DFT results

rhombohedral AlSiTe [R$\bar{3}$m, No. 166] by HSE06 → calculated minimum direct band gap 1.98 eV, calculated band gap with SOC 1.61 eV
monoclinic SrGeN$_2$ [P2$_1$/c, No. 14] by r2SCAN → modulus of rigidity 33 GPa, modulus of elasticity 88 GPa
CaGa2O4 [P21/m] by r2SCAN → crystal density 5.11 g/cm3, energy above the convex hull of competing phases 26 meV/atom, cohesive energy (E$_{coh}$) 5.17 eV/atom
hexagonal Ni$_3$In$_2$Ge [P6/mmm, No. 191] by r2SCAN (remark: the magnetic order is undecided) → net magnetization 0.08 μB/atom
orthorhombic Ba$_2$GeS$_4$ [Pnma, No. 62] by r2SCAN → mean atomic volume 27.6 A^3/atom; vs experimental value: volume 26.92 Å³/atom (diffraction)
orthorhombic Ti$_6$RhGa [Pmna, No. 53] by r2SCAN → mean atomic volume 15.9 A^3/atom
tetragonal LaTa$_2$W$_2$O$_{11}$Cl$_2$ [I4/mmm, No. 139] by r2SCAN+D4 → mean atomic volume 15.7 A^3/atom
orthorhombic PbSi$_2$O$_5$ [Pnma, No. 62] by r2SCAN → crystal density 4.88 g/cm3, energy above the convex hull of competing phases 37 meV/atom, cohesive energy (E$_{coh}$) 5.87 eV/atom
orthorhombic TlBr [Cmcm, No. 63] by r2SCAN+rVV10 → bulk modulus 22 GPa; vs experimental value: TlBr (Pm-3m): bulk modulus 22.46 GPa
rhombohedral Si$_5$O(AsO$_4$)$_6$ [R$\bar{3}$, No. 148] by r2SCAN → ion-clamped dielectric constant (r²SCAN) 2.70
trigonal ScHf$_2$S$_6$ [P$\bar{3}$m1, No. 164] by r2SCAN+rVV10 → heat of formation -1.69 eV/atom
monoclinic TlY$_2$BiO$_7$ [P2$_1$/c, No. 14] by HSE06 → calculated minimum direct band gap 2.05 eV
trigonal Ni$_3$Ga$_3$Sn(0001) surface [P$\bar{3}$m1, No. 164], spin-restricted by r2SCAN → E$_{surf}$ 0.21 J m-2
rhombohedral PbGd$_{15}$O$_{24}$ [R$\bar{3}$, No. 148] by HSE06 → calculated energy gap 2.15 eV
Lu3HfV4O12 [P21/m] by r2SCAN → bulk modulus 197 GPa
trigonal Nb$_3$GaSi$_5$(20$\bar{2}$1) surface [P3$_1$21, No. 152] by r2SCAN → WF 4.38 eV
hexagonal GdInO$_3$ [P6$_3$cm, No. 185] by r2SCAN → heat of formation -2.79 eV/atom
Mn11O12 [P4/nmm] by r2SCAN+U (remark: the magnetic order is undecided) → net magnetization 0.00 μB/atom
hexagonal AuAlS$_2$(11$\bar{2}$0) surface [P6$_3$/mmc, No. 194] by r2SCAN → valence band maximum below the vacuum level 6.19 eV
Cs4RbLi4Te4 [I4/mmm, tetragonal] by r2SCAN+rVV10 → heat of formation -1.14 eV/atom
Hf3O3N2 [Cmc21] by HSE06 → calculated energy gap 4.57 eV
V2WO8 [P-3m1], (0001) surface by r2SCAN+rVV10 → ionisation energy I at the semilocal level 9.10 eV, semilocal electron affinity χ = E$_{vac}$ − E$_C$ 7.00 eV
tetragonal BaCaSn [P4/nmm, No. 129] by r2SCAN → crystal density 4.20 g/cm3, cohesive energy (E$_{coh}$) 3.28 eV/atom
Sc6Hf4C8Bi [R-3m] by r2SCAN → net magnetization 0.00 μB/atom